Calculated properties

According to r2SCAN+D3(BJ), AsP3O4F4 [P1] has a volume of 15.8 Å³/atom.
According to DFT (PBEsol), HfZrCSb [P63mc] has a lowest ω_opt(Γ) (< 0 if imaginary) of 65.35 1/cm, a ρ_ab (phonon-limited, 300 K) of 17.70 μΩ cm, a ρ_c (phonon-limited, 300 K) of 30.69 μΩ cm, an electron-phonon coupling strength λ of 0.482 and an average distance an electron travels between collisions at 300 K of 6.250 nm.
According to rev-vdW-DF2, trigonal ZrPt₃S₈ (zirconium platinum sulfide) [P-3m1, trigonal] (remark: doubtful: the gap is so narrow that the bands may be crossed or inverted) has a computed E_g (direct) of 0.844 eV.
According to optB88-vdW, HfSb2 [P4/nmm] has a computed bandgap of 0.00 eV.
At the r2SCAN+D3(BJ)-ATM level, cubic MgZrIrAl intermetallic [F-43m, cubic] shows a volume of 16.4 Å³/atom.
Experiment gives TiCr2 (P63/mmc) a volume of 14.05 Å³/atom (diffraction). According to OFR2, cubic TiCr₂ intermetallic [Fd-3m, cubic] has a volume of 12.9 Å³/atom.
According to r2SCAN+D3(BJ), tetragonal BeAg₂TiS₄ (beryllium silver titanium sulfide) [I-42m, tetragonal] (remark: without LO-TO splitting) has a highest Γ-point phonon frequency of 487 1/cm.
At the vdW-DF3-opt1 level, Fe2SnGe [P4/mmm] (remark: without LO-TO splitting) shows a highest Γ-point phonon frequency of 292 1/cm.
According to hybrid DFT (HSE06), monoclinic ordered Al₀.₂₅In₀.₇₅P₀.₇₅Sb₀.₂₅ [Pm, monoclinic] (-2.4% axial strain in the [100] direction) has a computed E_g (direct) of 1.029 eV, a strain energy of 2.915 meV atom⁻¹ and an applied uniaxial stress (σ > 0 for tension) of -1.429 GPa.
At the DFT (PBEsol) level, Ba2SH2 [P-3m1] shows an electron effective mass m* of 0.68 m₀.
According to DFT (r2SCAN), Zr2Te [P63/mmc] (on the lattice of Zr2Se) has a lowest ω_opt(Γ) (< 0 if imaginary) of 76.46 1/cm.
At the PET-OMAD-S (machine-learned potential) level, trigonal Au₂In₂Sb (gold indium antimonide) [P-3m1, trigonal] (remark: without LO-TO splitting) shows a highest Γ-point phonon frequency of 140 1/cm.
According to DFT (r2SCAN), rhombohedral NaSbSe₂ [R-3m, rhombohedral] (remark: without LO-TO splitting) has a highest Γ-point phonon frequency of 193 1/cm.
According to DFT (PBEsol), tetragonal NbSbO₅ [P4/n, tetragonal] (remark: without LO-TO splitting) has a highest Γ-point phonon frequency of 877 1/cm.
At the DFT (PBEsol) level, TiPdCuIn [F-43m] shows a compression modulus of 150 GPa.
According to DFT (r2SCAN), monoclinic ordered Sr₂OI₁.₅Br₀.₅ [Cm, monoclinic] has a volume of 31.1 Å³/atom.
At the SOGGA level, AlB2-type hafnium diboride (+2% uniaxial deformation along [1-100], cell otherwise fixed) shows an electronic density of states near the Fermi level (within about 0.2 eV) of 0.097 states/eV per atom, a strain energy of 7.277 meV atom⁻¹ and an applied uniaxial stress (σ > 0 for tension) of 11.92 GPa.
At the DFT (r2SCAN) level, monoclinic Au₅Sn intermetallic [C2/m, monoclinic] shows a lowest ω_opt(Γ) (< 0 if imaginary) of 30.04 1/cm.
According to optB88-vdW, monoclinic Rh₃Cu₆InSn₂ intermetallic [C2/m, monoclinic] (+3% shear, axes [010] and [100]) has an electronic density of states near the Fermi level (within about 0.4 eV) of 0.376 states/eV per atom.
According to DFT (PBEsol), WC-type zirconium monosulfide [P-6m2, hexagonal] ((10-10)-plane biaxial strain: +1%) has an electronic density of states near the Fermi level (within about 0.2 eV) of 0.113 states/eV per atom, a strain energy of 2.903 meV atom⁻¹ and a direction-averaged in-plane stress σ_ip (positive for tension) of 2.756 GPa.
According to SCAN, tetragonal CaNbNO₂ [I4cm, tetragonal] (remark: doubtful) has an electron effective mass m* of 0.60 m₀.
According to HISS, YMn2Ge2 [I4/mmm] (remark: without LO-TO splitting) has a highest Γ-point phonon frequency of 257 1/cm.
According to PET-OMat-S (machine-learned potential), rhombohedral In₄BN₂Sb₃ [R3m, rhombohedral] has a volume of 22.7 Å³/atom.
According to MACE-MPA-0 (machine-learned potential), KIrS2 [R-3m] (remark: without LO-TO splitting) has a highest Γ-point phonon frequency of 344 1/cm.